Compound; Space group; Case; Method; Remark; Result; experiment
YNbO4; Cmmm; -; DFT (PBEsol); -; E_form -3.1 eV per atom; -
ordered Ge0.4Si0.6; C2/m; -; PET-OMat-S (machine-learned potential); -; atomic volume 22 Å³ per atom; -
ordered In0.2Ga0.6Al0.2P; R3m; +0.75% equibiaxial strain in (0001); HSE03; -; calculated band gap 1.8 eV; -
Sr2SmFe3O8; P4/mmm; -; PBE+U; -; E_form -2.6 eV per atom; -
Zr4S7Se; P3m1; -; DFT (PBEsol); doubtful: the gap is so narrow that the bands may be inverted; me* 0.54 m_e; -
CoNiSi; F-43m; -; DFT (r2SCAN); -; magnetic moment 0.7 μB/atom; -
ordered W0.75Mo0.25Se2; Pmm2; (010)-plane biaxial strain: +2%, cell clamped out of plane; CHGNet 0.3.0+D3(BJ) (machine-learned potential); -; "strain energy Es 9.919 meV/atom; mean in-plane stress σ∥ (positive = tensile) 3.868 GPa"; -
ordered Cd0.25Zn0.75Se; P-43m; -0.8% equibiaxial strain in (001); DFT (PBEsol); -; calculated band gap 1.0 eV; Cd0.25Zn0.75Se (alloy, F-43m): band gap = 2.46 eV (film, 15 K, photoluminescence)